intermetallic GdSn3 (P4/mmm) (-1.5% uniaxial strain along [110]) was studied in PBEsol+U, where its total magnetic moment per atom equals 0.00 Bohr magnetons per atom.
Within PBEsol, stannite Cu2HgGeS4 (I-42m) (-1% biaxial strain in the (100) plane) is found to have a strain energy per atom of 1.039 meV per atom and a mean in-plane normal stress in the tension-positive convention of -0.792 GPa.
Within r²SCAN, CuAlSe2 (copper aluminium diselenide) (P63/mmc) is found to have a calculated bandgap of 1.30 eV. Experimentally, CuAlSe2 (chalcopyrite, I-42d) has a band gap of 2.65 eV (110 K).
Within HSE06+D3, C6H6O4 (P21) is found to have a calculated bandgap of 4.85 eV.
Within SevenNet-l3i5 (machine-learned potential), SrCaIrGaO6 (Cm) is found to have a cell volume per atom of 12.0 Å³/atom.
Nb2WReTe8 (niobium tungsten rhenium telluride) (Pmm2) was studied in r²SCAN, where its density of states within about 0.4 eV of the Fermi energy equals 0.505 states/eV per atom.
NbSi5C6 (P-4m2) was studied in r²SCAN, where its C33 equals 374.1 GPa, its C44 equals 134.8 GPa, its Voigt-Reuss-Hill Poisson ratio ν_VRH equals 0.254, its aggregate compressional wave velocity VP equals 10.04 km s⁻¹, its transverse acoustic velocity vT in polycrystalline form equals 5.768 km s⁻¹ and its Debye temperature derived from elastic moduli equals 858.0 K.
intermetallic WNi3 (P63/mmc) (+1.2% biaxial strain in the (11-20) plane) was studied in v2-sregTM, where its density of states within about 0.2 eV of the Fermi energy equals 0.936 states/eV per atom.
Within evGW0@PBEsol, Rb2CdGeSe4 (I-4) (I-4 order with 100% unlike pairs) is found to have a calculated bandgap of 2.64 eV.
Within HSE06, intermetallic LaPdAl (P-6m2) (remark: doubtful: it includes the strain energy of another functional's geometry) is found to have a formation energy per atom of -0.85 eV/atom.
Within HSE06+D3, δ-GaSe (P63mc) (+3.6% shear strain between [11-20] and [0001]) is found to have an avg. NN distance rNN of 2.453 Å, a shortest Se–neighbor distance in the first coordination shell of 2.456 Å and a longest Se–X distance (X = first-shell neighbor) of 2.459 Å.
Zr2WMoS8 (zirconium tungsten molybdenum sulfide) (Pmm2) was studied in GFN1-xTB (tight binding) (remark: doubtful: it relaxed to a cell whose proportions differ from the given one's by over 8%), where its cell volume per atom equals 19.3 Å³/atom.
C4H4N8O2 (P21/c) (at 3 GPa) was studied in r²SCAN+D3(BJ), where its cell volume per atom equals 8.7 Å³/atom. In experiments on C4H4N8O2 (P21/c) at ambient pressure, the volume is 10.03 Å³/atom (153 K, diffraction).
intermetallic CrRhPtPd (P4mm) (-3% biaxial strain in the (100) plane) was studied in HSE06, where its density of states within about 0.4 eV of the Fermi energy equals 0.544 states/eV per atom and its largest local spin magnetic moment μ_spin equals 3.104 μB.
NiPdSi (nickel palladium silicide) (P4/nmm) was studied in HSE06, where its density of states within about 0.2 eV of the Fermi energy equals 0.103 states/eV per atom.
Within HSE06, BaCa2GaO4F (I4/mcm) is found to have a cell volume per atom of 13.7 Å³/atom.
Nb4Mo2Si3Ge (Cm) was studied in r²SCAN, where its formation energy per atom equals -0.53 eV/atom.
YbH4N2 (I41/amd) was studied in HSE06, where its effective mass of electrons equals 0.42 mₑ.
intermetallic CoPtAg2Al4 (P4mm) was studied in PBEsol+DMFT, where its maximum long-time d-shell magnetic moment in the paramagnetic phase equals 0.329 μB, its max. d-shell μ_inst equals 1.323 μB and its quasiparticle mass enhancement equals 1.370.
GdCuOSe (P4/nmm) was studied in PBEsol, where its C44 equals 32.85 GPa, its largest local spin magnetic moment μ_spin equals 6.830 μB, its Voigt-Reuss-Hill Poisson ratio ν_VRH equals 0.301, its aggregate compressional wave velocity VP equals 4.228 km s⁻¹, its transverse acoustic velocity vT in polycrystalline form equals 2.254 km s⁻¹ and its Debye temperature derived from elastic moduli equals 296.9 K.
Within RPA@r²SCAN, intermetallic Ti3Mo (Cmcm) is found to have an energy per atom referenced to the Immm structure of 18.02 meV per atom.
Within HSE06, K4Cd4As2BiSb (I4mm) (-2.4% biaxial strain in the (110) plane) is found to have a unit cell dimension a of 6.636 Å, a c-axis lattice parameter of 16.05 Å, a density of 5.110 g/cm³, an avg. NN distance rNN of 3.060 Å, a shortest K–neighbor distance in the first coordination shell of 3.478 Å and a longest K–X distance (X = first-shell neighbor) of 3.794 Å.
Within MS-PBEl, rock-salt NbC (Fm-3m) (+1.6% biaxial strain in the (110) plane) is found to have a density of states within about 0.2 eV of the Fermi energy of 0.362 states/eV per atom, a mean Fermi speed of 8.167 10⁵ m/s, a strain energy per atom of 10.84 meV per atom and a mean in-plane normal stress in the tension-positive convention of 9.793 GPa.
Within PBEsol, CuCdGe2As4 (I-4) (+2.4% biaxial strain in the (001) plane) (remark: doubtful: the average over energy may be far from the value at the Fermi level itself, and can even change the other way) is found to have a density of states within about 0.2 eV of the Fermi energy of 0.464 states/eV per atom.
Within r²SCAN, intermetallic Zr6AgSn (Pm-3) is found to have a density of states within about 0.2 eV of the Fermi energy of 0.669 states/eV per atom, a Hill shear modulus of 57.94 GPa, an E_Hill of 147.0 GPa, a C11 of 207.0 GPa, a C12 of 55.26 GPa and a C44 of 48.33 GPa.
Within r²SCAN, Ta3V3N10 (tantalum vanadium nitride) (Amm2) (-0.5% biaxial strain in the (001) plane) (remark: doubtful) is found to have an effective mass of electrons of 0.81 mₑ.
intermetallic PdRu6Sn4 (P3m1) (at 9 GPa) was studied in vdW-DF2, where its density of states within about 0.4 eV of the Fermi energy equals 1.035 states/eV per atom, its spin polarisation near the Fermi level equals -10.49 % and its largest local spin magnetic moment μ_spin equals 1.000 μB.
TaGeNi12Ga2 (I4/mmm) (-4.5% biaxial strain in the (001) plane) was studied in r²SCAN, where its unit cell dimension a equals 4.839 Å, its c-axis lattice parameter equals 14.87 Å, its density equals 10.46 g/cm³, its avg. NN distance rNN equals 2.410 Å, its shortest Ga–neighbor distance in the first coordination shell equals 2.420 Å and its longest Ga–X distance (X = first-shell neighbor) equals 2.549 Å.
Within SevenNet-0 (machine-learned potential), intermetallic Mn3CoNi4 (I4/mmm) (remark: doubtful: it relaxed to a cell whose proportions differ from the given one's by over 8%) is found to have a B0 of 122 GPa.
intermetallic Ta2W9Mo (P-3m1) (-1.6% biaxial strain in the (11-20) plane) was studied in PBEsol, where its cell volume per atom equals 15.6 Å³/atom.
Within r²SCAN, In3As2Sb (P-3m1) is found to have a density of states within about 0.2 eV of the Fermi energy of 0.440 states/eV per atom.
Within rVV10, C4H4I2ZnN2 (C2/c) (remark: without LO-TO splitting) is found to have a highest-frequency Γ mode without LO–TO splitting of 3133 1/cm.